Heusler Co2MnGe, (111) plane strained biaxially by -1% by LDA => near-Fermi-level density of states (DOS, window half-width ≈ 0.2 eV) 0.315 states/eV per atom, average Fermi velocity 5.112 10⁵ m/s, degree of spin polarisation around EF 93.67 %, maximum local spin moment 3.218 Bohr magnetons [experiment: unstrained Co2MnGe (Fm-3m): ordered moment = 3.25 μB (for Mn, XMCD)]
Cu3MoS4 (space group P-43m, No. 215) by PET-OMat-S (machine-learned potential) => lowest zone-centre optic mode frequency (negative when imaginary) 90.05 cm-1
ε-indium monoselenide (space group P-6m2, No. 187) by GW (G0W0@HSE06) => calculated band gap 1.5 eV [experiment: band gap = 1.31 eV (4 K, near-band-edge photoluminescence peak)]
Ir2FeCr (space group Pmmm, No. 47), (001) plane strained biaxially by +2% by r²SCAN => near-Fermi-level density of states (DOS, window half-width ≈ 0.2 eV) 0.865 states/eV per atom, average Fermi velocity 3.596 10⁵ m/s, degree of spin polarisation around EF 0.76 %, maximum local spin moment 3.299 Bohr magnetons
ordered Ge1.5Si1.5N4 (space group R3, No. 146) by PET-MAD-S 1.6+D3(BJ) (machine-learned potential) => G_Hill 133.4 GPa, Hill Young's modulus EH 339.2 GPa, elastic constant C11 463.1 GPa, elastic constant C12 156.1 GPa, elastic constant C13 118.8 GPa, elastic constant C33 510.1 GPa
TiWS2Se2 (space group P3m1, No. 156) by GFN1-xTB (tight binding) (remark: doubtful: it relaxed to a cell whose proportions differ from the given one's by over 8%) => calculated band gap 0.0 eV
Li2NaKRb4Te4 (space group I-42m, No. 121) by PBEsol => elastic constant C33 25.03 GPa, elastic constant C44 6.74 GPa, Poisson's ratio (Voigt–Reuss–Hill average) 0.308, vL (polycrystal) 2.760 km/s, speed of sound (shear waves, polycrystal) 1.454 km/s, Debye temperature from elastic wave velocities 146.6 K
MnLiTl2H6 (space group P-3m1, No. 164) by r2SCAN+rVV10 => calculated band gap 0.2 eV
BiF3 (space group P63/mmc), at 10 GPa by r²SCAN => atomic volume 12 Å3/atom [experiment: BiF3 (Fm-3m) at ambient pressure: volume = 12.09 Å³/atom (295 K, diffraction)]
Kr (space group R-3m) by r²SCAN (remark: doubtful: it includes the strain energy of another functional's geometry) => energy relative to the face-centred cubic (fcc) structure 0.82 meV per atom
RuTiZrBa3O9 (space group Amm2, No. 38) by HSE06 => magnetic moment per atom 0.1 Bohr magnetons per atom
α-MnMoO4-type chromium vanadate (space group C2/m, No. 12) by PBEsol+DMFT => largest lasting magnetic moment of any d shell in the paramagnetic regime 2.872 Bohr magnetons, largest instantaneous d-shell moment m_inst 3.033 Bohr magnetons